DFT results

[mTASK] SrAl₂O₄ (space group Fd-3m, #227): computed smallest direct gap = 6.602 eV; vs lab value: SrAl2O4 (P21): optical gap 6.5 eV (onset of fundamental absorption in VUV spectra)
[HSE06] KVOBr₃Cl (space group P1, #1), -0.75% biaxial strain in the (001) plane: computed smallest direct gap = 2.075 eV
[DD-r²SCANH] RbAcSe2 (space group P63/mmc), on the lattice of RbAcTe2: computed smallest direct gap = 3.981 eV
[LC-ωPBE] Sb2Se2Te (space group R3m), +2.4% uniaxial strain along [1-100], other dimensions held: computed smallest direct gap = 4.485 eV
[r²SCAN+D3(BJ)-ATM] SrSnN2O8 (space group C2/m): computed smallest direct gap = 3.461 eV
[HISS+SOC] BaHfV₂O₈ (space group P-3m1, #164): computed smallest direct gap = 5.573 eV
[HSE06] AgInTe₂ (space group P-4m2, #115): computed smallest direct gap = 0.669 eV; vs lab value: AgInTe2 (I-42d): smallest direct gap 1.12 eV (300 K, absorption)
[LAK] RbYSTe (space group R3m), on the lattice of CsYSTe: computed smallest direct gap = 2.110 eV
[PBE0] InGaO₃ (space group R3c, #161), +1.5% biaxial strain in the (0001) plane: computed smallest direct gap = 4.022 eV; vs lab value: unstrained InGaO3 (β-Ga2O3 type, C2/m): band gap 3.3 eV (approximate)
[HSE06] SnGe₂O₆ (space group Ima2, #46), on the lattice of SnSi2O6: computed smallest direct gap = 4.527 eV
[PBEsol] MgNa₂SiSe₄ (space group I-42m, #121), on the lattice of MgAg2SiSe4: computed smallest direct gap = 2.134 eV
[PBE0] CdZnTe2 (space group Pmc21), +4.5% shear strain between [100] and [001]: computed smallest direct gap = 2.411 eV
[RS-DDH+SOC] K2NiF4-type Ba₂ZrO₄, -3% biaxial strain in the (001) plane: computed smallest direct gap = 5.563 eV
[HISS] W₄S₇Se (space group Cm, #8): computed smallest direct gap = 2.083 eV
[HSE06] Al₃As₂Sb (space group P3m1, #156), +2% biaxial strain in the (0001) plane, other dimensions held: computed smallest direct gap = 1.273 eV
[HSE06] CaS₃ (space group Aea2, #41), -0.75% biaxial strain in the (001) plane: computed smallest direct gap = 1.923 eV